{"compound": "Al₄NPAs₂", "space_group": "Amm2, no. 38", "system": "lattice parameters set to Ga₄NPAs₂ values", "method": "PBEsol", "lowest zone-centre optic mode frequency (negative when imaginary) [cm⁻¹]": 77.87}
{"compound": "MgZn₅S₄Te₂", "space_group": "Cm, no. 8", "method": "PBEsol", "lowest zone-centre optic mode frequency (negative when imaginary) [cm⁻¹]": 42.17}
{"compound": "K₂Mg₃SnP₄", "space_group": "C222, no. 21", "method": "r2SCAN", "ΔHf [eV atom⁻¹]": -0.64}
{"compound": "RbBeP", "space_group": "P-6m2, no. 187", "system": "lattice parameters set to RbBeAs values", "method": "HSE06", "lowest zone-centre optic mode frequency (negative when imaginary) [cm⁻¹]": 95.97}
{"compound": "Zn₃Al₂S₅Se", "space_group": "R3, no. 146", "system": "-0.5% (0001) biaxial strain", "method": "r²SCAN+D3(BJ)", "ε∞ (isotropic average)": 5.087, "zero-frequency electronic refractive index (directional average)": 2.256, "extraordinary minus ordinary refractive index": 0.018}
{"compound": "MnAl₅", "space_group": "P-62m, no. 189", "system": "+1.5% (0001) biaxial strain", "method": "SCAN", "direction-averaged in-plane stress σip (positive for tension) [GPa]": 4.131}
{"compound": "In₃Sb₂", "space_group": "P-3m1, no. 164", "method": "rev-vdW-DF2", "remark": "doubtful: it includes the strain energy of another functional's geometry", "ΔHf [eV atom⁻¹]": 0.02}
{"compound": "YNi2B2C", "space_group": "I4/mmm", "system": "-2.4% biaxial strain in the (100) plane", "experiment": "unstrained YNi2B2C (I4/mmm): resistivity = 50 μΩ cm (polycrystal, 300 K, four-probe)", "method": "PBEsol", "intrinsic resistivity at 300 K [uOhm cm]": 21.3}
{"compound": "ordered Ba₀.₂₅Ca₀.₇₅Te", "space_group": "P4/mmm, no. 123", "method": "r2SCAN", "directionally averaged hole effective mass (harmonic mean) [mₑ]": 0.373}
{"compound": "AuPd", "space_group": "P-6m2", "method": "HSE06", "theoretical VBM–CBM gap [eV]": 0.00}
{"compound": "Nb₂RhNiCu₂Al₂", "space_group": "P-4m2, no. 115", "method": "r2SCAN", "D_calc [g/cc]": 7.830, "⟨dNN⟩ [angstrom]": 2.616, "cell parameter a [angstrom]": 4.292, "lattice parameter c [angstrom]": 6.085, "mean bond length between the Nb site and its 14 nearest neighbours [angstrom]": 2.805}
{"compound": "ScCuMnGe₂", "space_group": "I-4m2, no. 119", "method": "HSE06", "net magnetization [μB per atom]": 0.75}
{"compound": "SiGe₃S₄Se₄", "space_group": "P1, no. 1", "method": "HSE06", "ΔHf [eV atom⁻¹]": -0.41}
{"compound": "Na₂Ga₂OSe₃", "space_group": "C2, no. 5", "system": "+0.5% uniaxial strain parallel to [010]", "method": "r2SCAN", "εs": 10.2}
{"compound": "gamma-nickel orthosilicate", "method": "AM05+SOC", "net magnetization [μB per atom]": 0.57}
{"compound": "YScLu₄Ta₂O₁₄", "space_group": "C2/m, no. 12", "method": "GAM", "CBM effective mass [mₑ]": 1.20}